[PBE] hexagonal barium zirconium trisulfide [No. 194]: cell volume per atom = 26 Å3/atom
[RPBE+D3] zinc-blende GaBi [F-43m]: cell volume per atom = 33 Å3/atom
[PBEsol] trigonal WMoC [No. 156]: cell volume per atom = 12 Å3/atom
[PBE] trigonal ordered Sn0.375Si0.625 [No. 156]: cell volume per atom = 26 Å3/atom
[MACE-MPA-0 (machine-learned potential)] WCrAlC [P63mc]: cell volume per atom = 12 Å3/atom
[PBEsol] orthorhombic Ga3AsSb2 [No. 44]: cell volume per atom = 27 Å3/atom
[PBE] NaCl-type magnesium selenide: cell volume per atom = 21 Å3/atom
[PBE] orthorhombic TiW6 [No. 69]: cell volume per atom = 16 Å3/atom
[PET-OMAD-S (machine-learned potential)] GeSi2O6 [C2], -1% uniaxial strain along [001]: cell volume per atom = 13 Å3/atom
[PBEsol] CuPt-ordered InAs0.5Sb0.5: cell volume per atom = 31 Å3/atom
[MACE-MPA-0 (machine-learned potential)] monoclinic ordered PbSe0.875Te0.125 [No. 12], under biaxial strain of -1% in the (100) plane: cell volume per atom = 31 Å3/atom
[PBE+U] monoclinic KCu2NiF7 [No. 15]: cell volume per atom = 14 Å3/atom
[PBE] rhombohedral ordered In0.5Ga0.5P0.5Sb0.5 [No. 160]: cell volume per atom = 28 Å3/atom
[PET-OMat-S (machine-learned potential)] rhombohedral lanthanum aluminum oxide [No. 167], under biaxial strain of +2% in the (11-20) plane: cell volume per atom = 11 Å3/atom; vs measured: unstrained LaAlO3 (R-3c): volume 11.05 Å³/atom (diffraction)
[PET-OMAD-S (machine-learned potential)] Ti3ZrN2 [Amm2], at 15 GPa: cell volume per atom = 12 Å3/atom
[PET-OMAD-S (machine-learned potential)] NaIn3 [Pm-3m]: cell volume per atom = 25 Å3/atom
[PBE] Ca2TiZrO6 [P4/mmm]: cell volume per atom = 13 Å3/atom
[Stillinger-Weber (force field)] rhombohedral ordered Hg0.5Cd0.5Se0.5Te0.5 [No. 160]: cell volume per atom = 31 Å3/atom
[PBE+D3(BJ)] cubic cesium lead trifluoride [No. 221]: cell volume per atom = 23 Å3/atom; vs measured: volume 22.12 Å³/atom (diffraction)
[LAK] layered perovskite Sr2MoO4 [No. 139]: cell volume per atom = 14 Å3/atom
[GFN1-xTB (tight binding)] RuCo2NiSi8 [Cm], at 4 GPa: cell volume per atom = 14 Å3/atom
[PBE] orthorhombic Ba2Hf2O5S [No. 47]: cell volume per atom = 17 Å3/atom
[rigid-ion Morse (force field)] rhombohedral zinc metasilicate [No. 155], under biaxial strain of +2% in the (0001) plane: cell volume per atom = 9 Å3/atom; vs measured: unstrained ZnSiO3 (C2/c): volume 11.05 Å³/atom (diffraction)
[WC] rhombohedral Li2Cl3 [No. 167]: cell volume per atom = 19 Å3/atom